- Hg6SSe5 (P3m1), at the lattice parameters of Cd6SSe5: DFT-PBEsol (remark: doubtful) Hill shear modulus 11.82 GPa, polycrystalline Young's modulus (Hill) 33.26 GPa, elastic constant C11 75.18 GPa, elastic constant C12 56.36 GPa, elastic constant C13 45.29 GPa, elastic constant C33 89.40 GPa
- NiAl (P2_13): DFT-PBE atomic volume 12 Å³/atom; vs experiment: NiAl (Pm-3m): volume 11.96 Å³/atom (diffraction)
- TiMoAl4 (P2/c): BLYP ΔEf -0.3 eV per atom
- MnCoPd3Fe3 (P-4m2): DFT-PBE (remark: doubtful) net spin moment 1.9 μB/atom